r2SCAN+U run on monoclinic Y2Mn6O9 in C2/m, #12 finished: volume = 12.3 Å^3/atom
GGA-PBE run on cubic LiPd3NbTe4 in P-43m, #215 finished: volume = 27.0 Å^3/atom
GGA-PBE run on Li6BeSi2 in R-3m finished: volume = 15.5 Å^3/atom
r²SCAN run on tetragonal BaCo2P4 in I4/mmm, #139, non-spin-polarized finished: volume = 17.1 Å^3/atom
GGA-PBE run on cubic Sr6Sn2NH in Fm-3m, #225 finished: volume = 29.2 Å^3/atom
r²SCAN run on monoclinic Sc16Ge7Si6 in P2/m, #10 finished: volume = 19.9 Å^3/atom
GGA-PBE run on rhombohedral AgPO3 in R32, #155 finished: volume = 42.2 Å^3/atom; vs observed: AgPO3 (P21/c): volume 13.24 Å³/atom (293 K, diffraction)
r²SCAN run on MnRuOs3 in P2/m finished: volume = 13.8 Å^3/atom
r²SCAN run on orthorhombic Sr3P2 in Pnma, #62 finished: volume = 30.4 Å^3/atom
r²SCAN run on tetragonal Fe2Si3 in P-4c2, #116 finished: volume = 11.7 Å^3/atom
r2SCAN+rVV10 run on hexagonal CoSCl in P6_3mc, #186 finished: volume = 17.3 Å^3/atom
r²SCAN run on rhombohedral Ga6P7H3 in R3, #146 finished: volume = 18.2 Å^3/atom
HSE run on tetragonal BaReO3N in P4_1, #76 finished: volume = 19.4 Å^3/atom
r2SCAN+U+rVV10 run on FeCrBr4 in P2/c finished: volume = 25.9 Å^3/atom
HSE run on Li2CdSiS4 in Pmn21 finished: volume = 20.7 Å^3/atom
r²SCAN run on cubic HoIn3 in Pm-3m, #221 finished: volume = 24.1 Å^3/atom; vs observed: volume 23.91 Å³/atom (diffraction)
r2SCAN+U run on CrPO4 in Cmmm finished: volume = 8.6 Å^3/atom; vs observed: CrPO4 (Imma): volume 11.74 Å³/atom (diffraction)
PBE0 run on rhombohedral SrPb3F8 in R-3m, #166 finished: volume = 17.2 Å^3/atom
GGA-PBE run on hexagonal CsI in P-6m2, #187 finished: volume = 259.2 Å^3/atom; vs observed: CsI (Pm-3m): volume 47.62 Å³/atom (diffraction)
r²SCAN run on Pa2Os2Sn in P4/mbm finished: volume = 21.0 Å^3/atom
r2SCAN+rVV10 run on orthorhombic CsBr2F in Cmcm, #63 finished: volume = 34.5 Å^3/atom
GGA-PBE run on monoclinic KMn2O4 in P2_1/m, #11 finished: volume = 13.0 Å^3/atom
r²SCAN run on rhombohedral ordered Mg2.5Cd0.5Bi2 in R3m, #160 finished: volume = 29.1 Å^3/atom
r2SCAN+rVV10 run on tetragonal Cs2SrBr2Cl2 in I4/mmm, #139 finished: volume = 40.2 Å^3/atom
r2SCAN+U run on monoclinic NiCoF5 in Cc, #9 finished: volume = 11.2 Å^3/atom
GGA-PBE run on rhombohedral Tm2Ag5In in R-3m, #166, non-spin-polarized finished: volume = 20.6 Å^3/atom
r²SCAN run on cubic Ti3VNi4Sn4 in P-43m, #215 finished: volume = 17.1 Å^3/atom
r2SCAN+rVV10 run on monoclinic NbTeSCl2 in Cm, #8 finished: volume = 24.4 Å^3/atom
HSE run on olivine LiMnPO4 finished: volume = 10.8 Å^3/atom; vs observed: volume 10.81 Å³/atom (diffraction)
GGA-PBE run on In2S3 in R-3c finished: volume = 22.9 Å^3/atom; vs observed: volume 21.83 Å³/atom (diffraction)
GGA-PBE run on monoclinic Na2MgSiO4 in Pc, #7 finished: volume = 13.1 Å^3/atom; vs observed: volume 12.65 Å³/atom (diffraction)
GGA-PBE run on TiAuB in P-3m1 finished: volume = 13.2 Å^3/atom